Computed values

According to RS-DDH, neutral Ca on the Ba site (site 1 of 2) in Ba₃CaF₈ (I4/mmm) (24-atom cell) has a calculated largest eigenvalue gap in the neighborhood of the Fermi level of 10.36 eV and a calculated HOMO-LUMO energy gap ΔEHL of 10.36 eV.
In the lab, undoped HfSiO4 (amorphous) shows a band gap of 6.0 eV. At the DD-r2SCANH level, a Ba-for-Hf substitution in zircon-type hafnium(IV) silicate (1 in 8) shows a calculated largest eigenvalue gap in the neighborhood of the Fermi level of 6.127 eV, a calculated HOMO-LUMO energy gap ΔEHL of 1.433 eV, a net spin magnetization integrated over the cell of 2 μB and a maximum atom-resolved spin moment of 0.267 μB.
At the HSE06 level, a neutral vacancy on the O sublattice (3-fold site) in Al₃PO₇ (R3m) (33-atom cell) shows a calculated largest eigenvalue gap in the neighborhood of the Fermi level of 5.097 eV and a calculated HOMO-LUMO energy gap ΔEHL of 5.097 eV.
According to GGA-PBEsol, the neutral O self-interstitial in Mg₃Zn₄O₇ (C2) (28-atom cell) has a calculated largest eigenvalue gap in the neighborhood of the Fermi level of 1.746 eV and a calculated HOMO-LUMO energy gap ΔEHL of 1.746 eV.
At the r2SCAN+D3(BJ) level, Ti₂HgCl₄ (P1̄) shows a calculated largest eigenvalue gap in the neighborhood of the Fermi level of 0.318 eV and a calculated HOMO-LUMO energy gap ΔEHL of 0.318 eV.
At the HSE06 level, a neutral Cd vacancy in Mg2CdZnTe4 (I-42m) (32-atom cell) (remark: doubtful: the k-mesh, or the interpolation on it, may be too coarse) shows a calculated largest eigenvalue gap in the neighborhood of the Fermi level of 1.595 eV, a net spin magnetization integrated over the cell of 2 μB and a maximum atom-resolved spin moment of 0.290 μB.
According to r²SCAN, a Sb-for-Zn substitution in ilmenite-type zinc metasilicate (R3̄) (1 in 8) has a calculated largest eigenvalue gap in the neighborhood of the Fermi level of 3.172 eV and a calculated HOMO-LUMO energy gap ΔEHL of 0.000 eV.
According to LC-ωPBE, a neutral Si-on-Ge antisite (site 4 of 7) in Sn3Ge7Si6 (R3m) (48-atom cell) has a calculated largest eigenvalue gap in the neighborhood of the Fermi level of 4.269 eV and a calculated HOMO-LUMO energy gap ΔEHL of 4.269 eV.
According to CAM-B3LYP, a Bi-for-Te substitution (6-fold site) in Te₄O₉ (R3̄) (1 in 8) has a calculated largest eigenvalue gap in the neighborhood of the Fermi level of 3.165 eV and a calculated HOMO-LUMO energy gap ΔEHL of 0.000 eV.
At the TPSSh level, CdHg₃ZnS₅ (Cm) shows a calculated largest eigenvalue gap in the neighborhood of the Fermi level of 0.781 eV and a calculated HOMO-LUMO energy gap ΔEHL of 0.781 eV.
At the B1WC level, Bi substituting for Fe in Cs3FeBr5 (I4/mcm) (1 in 4) (remark: doubtful) shows a calculated largest eigenvalue gap in the neighborhood of the Fermi level of 1.864 eV.
At the HSE06 level, a Mn-for-Hg substitution in Cu₂HgSnTe₄ (I4̄2m) (1 in 4) shows a calculated largest eigenvalue gap in the neighborhood of the Fermi level of 0.294 eV, a calculated HOMO-LUMO energy gap ΔEHL of 0.294 eV, a net spin magnetization integrated over the cell of 5 μB and a maximum atom-resolved spin moment of 4.600 μB.
At the HSE06 level, Rb substituting for Cs (site 1 of 2) in Cs3ReO4 (I-42m) (1 in 12) shows a calculated largest eigenvalue gap in the neighborhood of the Fermi level of 3.113 eV and a calculated HOMO-LUMO energy gap ΔEHL of 3.113 eV.
At the r2SCAN0+SOC level, InAl₂P₂Sb (Cm) shows a calculated largest eigenvalue gap in the neighborhood of the Fermi level of 2.430 eV and a calculated HOMO-LUMO energy gap ΔEHL of 2.430 eV.
At the rev-vdW-DF2 level, Sr₂CaNAs (Imma) shows a calculated largest eigenvalue gap in the neighborhood of the Fermi level of 0.251 eV and a calculated HOMO-LUMO energy gap ΔEHL of 0.251 eV.
According to LDA, Cd5Zn3S3Se5 (P3m1) has a calculated largest eigenvalue gap in the neighborhood of the Fermi level of 0.283 eV and a calculated HOMO-LUMO energy gap ΔEHL of 0.283 eV.
According to HSE06, MgY₂ZrO₆ (P2₁/c) has a calculated largest eigenvalue gap in the neighborhood of the Fermi level of 6.127 eV and a calculated HOMO-LUMO energy gap ΔEHL of 6.127 eV.
In the lab, undoped TeO2 (amorphous) shows an optical gap of 3.44 eV. According to HSE06, a H-for-O substitution (next to 1 Te) in gamma-tellurium(IV) oxide (1 in 16) has a calculated largest eigenvalue gap in the neighborhood of the Fermi level of 1.841 eV, a calculated HOMO-LUMO energy gap ΔEHL of 1.150 eV, a net spin magnetization integrated over the cell of 1 μB and a maximum atom-resolved spin moment of 0.390 μB.
At the r²SCAN level, a neutral vacancy on the Zn sublattice (next to 4 Te) in CdZn₃Se₂Te₂ (Pmm2) (32-atom cell) shows a calculated largest eigenvalue gap in the neighborhood of the Fermi level of 1.263 eV and a calculated HOMO-LUMO energy gap ΔEHL of 0.000 eV.
In experiments on undoped SnS2 (P-3m1), the band gap is 2.14 eV (300 K, optical absorption). At the RS-DDH level, a Sc-for-Sn substitution (site 2 of 2) in stannic sulfide (R3̄m) (1 in 12) (remark: doubtful: the moment doesn't fit the electron count, so bands are partly filled on this k-mesh) shows a calculated largest eigenvalue gap in the neighborhood of the Fermi level of 1.439 eV, a calculated HOMO-LUMO energy gap ΔEHL of 0.000 eV, a net spin magnetization integrated over the cell of 0.750 μB and a maximum atom-resolved spin moment of 0.099 μB.
In experiments on MgGeO3 (Pbca), the optical gap is 5.68 eV (polycrystal, 295 K, diffuse reflectance). At the mBJ level, post-perovskite MgGeO3 (Cmcm) shows a calculated largest eigenvalue gap in the neighborhood of the Fermi level of 4.817 eV and a calculated HOMO-LUMO energy gap ΔEHL of 4.817 eV.
Experiment gives undoped RbBr (rocksalt, Fm-3m) a band gap of 7.4 eV. According to GGA-PBEsol, an O-for-Br substitution in B1 rubidium bromide (1 in 16) has a calculated largest eigenvalue gap in the neighborhood of the Fermi level of 3.251 eV.
At the DD-RSH-CAM+SOC level, a S-for-Se substitution in Cd₃Se₂Te (Imm2) (1 in 10) shows a calculated largest eigenvalue gap in the neighborhood of the Fermi level of 1.468 eV and a calculated HOMO-LUMO energy gap ΔEHL of 1.468 eV.
According to HSE06, CsCl₂ (I4/mmm) has a calculated largest eigenvalue gap in the neighborhood of the Fermi level of 4.102 eV and a calculated HOMO-LUMO energy gap ΔEHL of 4.102 eV.